compound & symmetry & measured & theory & G (polycrystalline average) [GPa] & isotropic modulus of elasticity E [GPa] & isotropic Poisson's ratio & elastic constant C11 [GPa] & elastic constant C12 [GPa] & elastic constant C13 [GPa] \\
\hline
Ta2AlC MAX phase & No. 194 & shear modulus = 121 GPa (polycrystal, experiment), Young's modulus = 292 GPa (polycrystal, experiment), Poisson's ratio = 0.2 (211 MAX phase) & vdW-DF2 & 107 & 266 & 0.248 & 296 & 106 & 121 \\
rock-salt lanthanum monosulfide & - & - & RPBE & 37.7 & 96.7 & 0.283 & 174 & 24.5 & 24.5 \\